Simulation summary

- Ga1 In1 P2(11-20) (P3m1, trigonal), 6.0-Å-thick slab: HSE06@PBE conduction band minimum below the vacuum level 4.21 eV
- S1 Se1 Sn1 (C2/m, monoclinic), 2D form, layer count 2: DFT-HSE06 conduction band minimum below the vacuum level 5.10 eV
- pyrite-type palladium difluoride(001), 10.5-Å-thick slab: DFT-PBE (remark: doubtful: the cells may differ in a second way, such as a distortion that only some of them made, so their differences needn't come from the stated change) conduction band minimum below the vacuum level 6.07 eV
- ilmenite-type lithium metaarsenate(11-20) (R-3, rhombohedral), 9.6-Å-thick slab: DFT (LDA) conduction band minimum below the vacuum level 4.85 eV
- rocksalt sodium bromide(001), 12.1-Å-thick slab: HSE06@PBE conduction band minimum below the vacuum level 1.99 eV; vs measured: NaBr (Fm-3m): electron affinity 0.4 eV (experimental parameter quoted from the review by Poole et al.)
- Cu3 K1 S2(100) (C2/m, monoclinic), 19.8-Å-thick slab: DFT-PBEsol conduction band minimum below the vacuum level 3.14 eV
- Bi1 Sb1 Se1 Te2 (R3m, rhombohedral), 2D form, layer count 3: HSE06@PBE (remark: doubtful) conduction band minimum below the vacuum level 4.51 eV
- Ga3Al2AsSb4 (Imm2), (100) surface, 6.4 Å film: DFT (LDA) conduction band minimum below the vacuum level 4.81 eV
- MgZnO2 (P3m1), (11-20) surface, 9.9 Å film: DFT-PBE conduction band minimum below the vacuum level 3.73 eV
- zincblende gallium monoarsenide(110) (F-43m, cubic), 22.4-Å-thick slab: optB88-vdW conduction band minimum below the vacuum level 4.59 eV; vs measured: electron affinity 4.07 eV (single crystal, (110) face, photoelectric threshold minus gap)
- Ga2 S1 Te1, 2D form: HSE06@PBE (remark: doubtful) conduction band minimum below the vacuum level 3.48 eV
- Ag3 Cl4 Li1(100) (C2/m, monoclinic), 12.8-Å-thick slab: MS2 conduction band minimum below the vacuum level 4.17 eV
- diantimony trisulfide (R-3m, rhombohedral), 2D form, number of layers: 1: r2SCAN+rVV10 conduction band minimum below the vacuum level 5.02 eV
- aluminum orthoniobate(010) (Pnc2, orthorhombic), 4.6-Å-thick slab: DFT-PBEsol conduction band minimum below the vacuum level 4.84 eV
- Y2CoAgBi2 (R3m), (11-20) surface, 4.6 Å film: DFT-PBE conduction band minimum below the vacuum level 3.41 eV
- half-Heusler TiPtGe(110), 10.5-Å-thick slab: DFT-r2SCAN conduction band minimum below the vacuum level 4.27 eV
- As1 Bi1 Se1 Te2 (R3m, rhombohedral), 2D form, layer count 3: PBE+D3(BJ) (remark: doubtful) conduction band minimum below the vacuum level 4.64 eV
- Zn5Se3Te2 (Imm2), (100) surface, 8.2 Å film: DFT-PBEsol conduction band minimum below the vacuum level 3.64 eV
- sinoite (disilicon dinitride oxide), (010) facet, 8.3-Å-thick slab: DFT-PBE conduction band minimum below the vacuum level 3.50 eV
- In2NP (P3m1), (11-20) surface, 9.7 Å film: DFT-PBEsol conduction band minimum below the vacuum level 4.79 eV
- Hg2 S4 Se1 Zn3(010) (Imm2, orthorhombic), 4.0-Å-thick slab: DFT-PBEsol conduction band minimum below the vacuum level 3.79 eV
- cadmium metastannate, (0001)-cut slab, approximately 15 Å thick, indexed in the ordered unit cell, with Sr on the outermost Cd sites: PBE+D3 conduction band minimum below the vacuum level 1.34 eV
- CdI2-type hafnium(IV) sulfide, 2D form, layer count 4: DFT (LDA) conduction band minimum below the vacuum level 5.62 eV
- Mo1 S3 Se1 W1 (Cm, monoclinic), 2D form, number of layers: 1: HSE06@PBE (remark: doubtful) conduction band minimum below the vacuum level 3.80 eV
- monoclinic caustic soda(010), 6.7-Å-thick slab: DFT-r2SCAN conduction band minimum below the vacuum level 1.09 eV
- Ge2 Si1 Sn1(11-20) (P3m1, trigonal), 4.2 Å slab, dangling bonds saturated with H: rev-vdW-DF2 conduction band minimum below the vacuum level 3.13 eV
- K3Na2Cl5 (Immm), (100) surface, 8.3 Å film: DFT-PBEsol conduction band minimum below the vacuum level 1.60 eV
- Bi1 Sb1 Te3 (C2/m, monoclinic), 2D form, number of layers: 1: DFT (LDA) conduction band minimum below the vacuum level 4.62 eV
- Ga1 In1 N2, (11-20)-cut slab, approximately 8 Å thick, indexed in the ordered unit cell, with Bi on the outermost In sites: DFT-PBEsol conduction band minimum below the vacuum level 3.25 eV
- 2H-aluminum monophosphide(10-10), 13.4-Å-thick slab: BLYP conduction band minimum below the vacuum level 3.58 eV
- 2H-tungsten(IV) telluride (P6₃/mmc, hexagonal), 2D form, layer count 2: DFT-r2SCAN conduction band minimum below the vacuum level 3.62 eV
- zirconium triselenide, 2D form: DFT-PBE conduction band minimum below the vacuum level 4.90 eV